First-principles data

* Ge₂LiP₂ (space group R3̄m, No. 166): PBEsol with the coupling to phonons Sommerfeld constant γ 4.51 mJ/(mol K²)
* CaN₈ (space group Im3̄m, No. 229): r2SCAN dω/dP of the highest-frequency Γ-point mode 9.09 cm⁻¹ per GPa, mode Grüneisen parameter γi for the highest zone-centre optical mode 0.13, pressure slope dν/dP of the highest-wavenumber Raman band 9.09 cm⁻¹ per GPa, min. mode Gruneisen parameter at Γ (wavenumbers over 50 cm⁻¹) -1.97, bulk modulus B under hydrostatic conditions 32 GPa, highest Γ-point phonon frequency without LO–TO splitting 2229 1/cm
* Ge₂InNaO₆ (space group C2/c, No. 15): HSE06 mean atomic volume 12.7 Å3/atom; vs expt.: volume 12.54 Å³/atom (293 K, diffraction)
* O₇Ta₃ (space group I4̄m2, No. 119): r²SCAN+rVV10 minimum ħω_p over polarizations 0.27 eV, flat-surface solar absorptance 67 %, quasi-static Q_LSPR (−ε1/ε2) at 633 nm 0.00, R at 633 nm 32 %
* Li3Cu2P2 (space group P3m1): r2SCAN flat-surface solar absorptance 58 %, quasi-static Q_LSPR (−ε1/ε2) at 633 nm 0.00, R at 633 nm 26 %, visible light transmittance of a film 10 nm thick 71 %, polarization-dependent reflectance difference (633 nm) 7 points, median-to-maximum ratio of the plasma frequencies along the three principal axes 1
* Li₂O₃Po (space group P1̄, No. 2), no spin: r2SCAN mean atomic volume 12.5 Å3/atom
* Na3Li3Sc2F12 (space group Ia-3d): r2SCAN net spin moment 0.00 μB/atom
* Bi4CdTe7 (space group P-3m1): r²SCAN+rVV10 mean atomic volume 33.8 Å3/atom
* YTcRhB2 (space group Fdd2): r2SCAN formation energy -0.61 eV atom⁻¹
* zircon-type BNbO₄: r²SCAN with independent particles and HSE06's gap, at 589 nm birefringence at 589 nm (if below the direct band gap) 0.068, refractive index at 589 nm (for photon energies below the direct gap) 2.30
* CaIn₄Mg (space group P4/mmm, No. 123): r²SCAN, from the optical spectrum Drude plasma frequency 6.50 eV
* CdO₆Rb₂Se₂ (space group R3̄m, No. 166): HSE06 calculated band gap 5.30 eV; vs expt.: band gap 4.75 eV (powder, UV-vis diffuse reflectance)
* bismuth selenoiodide (BiSeI) (space group C2/m, No. 12): r²SCAN+rVV10 formation energy -0.49 eV atom⁻¹; vs expt.: BiSeI (Pnma): formation enthalpy -102.4 kJ/mol (powder, 298 K, EMF with an ionic-liquid electrolyte)
* MgIn2Se4 (space group R-3m): r²SCAN+rVV10 calculated Kane energy at the minimum direct band gap 1.23 eV
* LiZn4As3 (space group Ibca): HSE06 calculated band gap 0.00 eV
* NaLiF2 (space group R-3m): r2SCAN net spin moment 0.00 μB/atom